Calculated properties

compound	space group	case	functional	result	experiment
CdZn₄S₂Se₃	R3m, no. 160	+1.2% (0001) biaxial strain	HSE06	calculated minimum direct band gap 2.320 eV; strain energy per atom 2.189 meV/atom; average of the two in-plane principal stresses (tension taken as positive) 1.488 GPa	-
Al₃Ga	Pm3̄m, no. 221	-	MACE-MPA-0 (machine-learned potential)	polycrystalline longitudinal elastic wave velocity vl 5.278 km s⁻¹; polycrystalline shear wave velocity 2.331 km s⁻¹; Debye temperature from elastic wave velocities 306.2 K	-
MnFePdNi5	Amm2	-	HSE06	DOS near EF (about ±0.2 eV) 0.168 states/eV per atom; electron spin polarization in an energy window around EF 16.03 %; largest atomic spin magnetic moment 4.033 μB	-
C3S8	P-1	at 3 GPa	MACE-MPA-0+D3(BJ) (machine-learned potential)	average volume per atom 18 Å³/atom	C3S8 (P-1) at ambient pressure: volume 20.98 Å³/atom (diffraction)
Ca₂PdAu₃Al₂	P3m1, no. 156	-	PBEsol	bulk modulus 71 GPa	-
C12O12Ru4S4	I-43m	at 4.5 GPa	GLLB-SC	me* 3.24 m_e	-
ZnNiO₂	Pmmm, no. 47	-	PBEsol	me* 1.07 m_e	-
orthorhombic LaTaO₄	-	uniaxial strain ε = +1.5% along [100]	r2SCAN	average volume per atom 14 Å³/atom	unstrained LaTaO4 (Cmc21): volume 13.72 Å³/atom (diffraction)